Formula, Space group, System, Theory, Atomic volume [Å^3/atom], measured
Rb2AgRhF6, Fm-3m, -, WC, 16.3, -
monoclinic Sb₄Se₄TeS, #10, -1.5% equibiaxial strain in (001), DFT (LDA), 25.5, -
trigonal Ti₄V₂C₃, #157, -, SevenNet-l3i5 (machine-learned potential), 12.4, -
ScInPbI6, P312, -, DFT-PBEsol, 41.7, -
zinc-blende beryllium monosulfide, #216, -, MACE-MPA-0 (machine-learned potential), 14.4, -
monoclinic Li₅YO₄, #12, -, DFT-r2SCAN, 11.1, -
tetragonal MgGa₂GeN₄, #121, uniaxial strain ε = -1.5% along [001], DFT-r2SCAN, 11.5, -
rhombohedral In₅Al₃N₄Sb₄, #160, -, PET-OMat-S (machine-learned potential), 21.4, -
tetragonal CaTiPt₂Sn, #119, -, DFT-PBEsol, 20.3, -
hexagonal Mg₃Au₂Ag₃, #189, -, SevenNet-0 (machine-learned potential), 19.0, -
Cs2Li3I5, C2/m, at 4 GPa, DFT-r2SCAN, 32.4, -
orthorhombic barium disulfide, #71, +3.6% equibiaxial strain in (010), DFT-PBEsol, 30.6, unstrained BaS2 (C2/c): volume 29.04 Å³/atom (diffraction)
3R-molybdenum(IV) selenide, #160, -, r²SCAN+D3(BJ), 20.5, -
rhombohedral KSnAs, #160, -, DFT-r2SCAN, 31.9, KSnAs (P63mc): volume 31.21 Å³/atom (diffraction)
hexagonal antimony selenide iodide, #186, -, PET-OMat-S+D3(BJ) (machine-learned potential), 31.9, SbSeI (Pnma): volume 31.15 Å³/atom (diffraction)
tetragonal CaGa₄, #139, -, MS-B86bl, 20.5, -